Computed values

ordered Ba$_{0.5}$Ca$_{0.5}$FBr [P4mm]; DFT-PBEsol; average volume per atom: 21.6 A^3/atom
hexagonal GaInO$_{3}$, +0.8% biaxial strain parallel to (11$\bar{2}$0); optPBE-vdW; elastic strain energy: 1.067 meV atom⁻¹; mean in-plane stress σ$_{∥}$ (positive = tensile): 1.987 GPa
MoTaW$_{2}$ [Fm$\bar{3}$m]; PET-OMAD-S (machine-learned potential) (remark: without LO-TO splitting); highest-frequency Γ mode without LO–TO splitting: 216 cm⁻¹
AgBCd$_{2}$O$_{4}$ [I$\bar{4}$2m]; PET-OMat-S (machine-learned potential); average volume per atom: 13.0 A^3/atom
Bi$_{2}$CdK$_{4}$ [R$\bar{3}$m]; PBEsol+D3; average volume per atom: 44.1 A^3/atom
ClCuO$_{2}$Sr$_{2}$ [R$\bar{3}$m]; DFT-r2SCAN; average volume per atom: 21.4 A^3/atom; vs experimental value: ClCuO2Sr2 (P3121): volume = 21.34 Å³/atom (diffraction)
Sr4SbTe2Cl [I4/mmm]; DFT-HSE06; average volume per atom: 36.4 A^3/atom
MgO2 [Pa-3]; WC; theoretical minimum direct band gap: 3.833 eV; vs experimental value: MgO2 (Pa-3): optical gap = 4.41 eV (nanostructure, UV-Vis absorption)
LaSiZn [Pmmm]; DFT-PBEsol; lowest ω$_{opt}$(Γ) (< 0 if imaginary): 101.3 cm⁻¹; electron-phonon coupling constant λ: 0.563; mean free path of electrons at 300 K: 3.630 nm
AlAs$_{4}$Ca$_{3}$Ga [C2]; DFT-PBEsol; ΔE$_{f}$: -0.91 eV atom⁻¹
Bi$_{2}$La$_{3}$Lu$_{3}$O$_{6}$ [Cm]; DFT-PBEsol; ΔE$_{f}$: -2.76 eV atom⁻¹
NbPd2Al [P4/mmm], at 4 GPa; DFT-PBEsol; N(E) within ~0.2 eV of E$_{F}$: 0.579 states/eV per atom; mean Fermi velocity ⟨v$_{F}$⟩: 4.781 10⁵ m/s
Cs$_{2}$F$_{4}$RbTl [P2/m]; PBEsol+D3(BJ); effective mass of electrons: 0.59 m_0
Ag$_{2}$Te [P2$_{1}$2$_{1}$2$_{1}$]; DFT-PBEsol; ΔE$_{f}$: -0.02 eV atom⁻¹; vs experimental value: Ag2Te (orthorhombic): formation enthalpy = -36 kJ/mol (298 K)
Ba$_{2}$Bi$_{3}$ [Immm], -2% biaxial strain parallel to (001); DFT-r2SCAN; longest center-to-vertex distance in the Ba coordination polyhedron: 3.698 Å; lattice strain Δd/d$_{0}$ of the (001) planes: 0.927 %
ZrGe3Si2N8 [R-3m]; MS0; effective mass of electrons: 0.35 m_0